Simulation summary

Measurements on unstrained ZnS (F-43m) find a highest zone-centre phonon of 277 cm⁻¹ (Raman scattering at room temperature). With PET-OMat-S (machine-learned potential), we obtain for wurtzite ZnS (P63mc) (+1% uniaxial strain along [0001], other dimensions held) (remark: without LO-TO splitting) a top optical phonon of 314 cm-1.